crystal & space group & system & theory & remark & electron effective mass m* [m0] & lab value \\
\hline
ordered Sn$_{0.375}$Si$_{0.625}$ & P-43m & - & LAK & doubtful & 0.20 & - \\
rock-salt cesium fluoride & Fm-3m & external pressure of 6 GPa & PBEsol & - & 0.54 & - \\
NaNCO & R3m & -1% biaxial strain in the (0001) plane & PBEsol & - & 0.65 & - \\
Li2ZrN2 & P-3m1 & - & PBE & - & 0.72 & - \\
H2CdO2 & P-3m1 & -1.6% biaxial strain in the (0001) plane & PBE+D3(BJ) & - & 0.32 & - \\
3C-silicon carbide & - & uniaxial strain ∥ [110]: +1% & r2SCAN & - & 0.30 & unstrained SiC (3C, F-43m): electron mass 0.32 m_e (conductivity) \\
ZnTe & F-43m & +3% uniaxial strain along [111] & vdW-DF-C09 & - & 0.08 & unstrained ZnTe (F-43m): electron mass 0.13 m_e \\
CSe$_{3}$Zn & R-3c & - & mBJ & - & 0.38 & - \\
Al$_{2}$AsInP$_{2}$ & P3m1 & - & revPBE+D3(BJ) & - & 0.35 & - \\
O$_{8}$P$_{2}$ScY & I-4m2 & - & PBEsol & - & 3.04 & - \\
antifluorite lithium selenide & - & - & LDA+SOC & - & 0.37 & - \\
CdMgTe$_{3}$Zn & P3m1 & - & LDA & - & 0.09 & - \\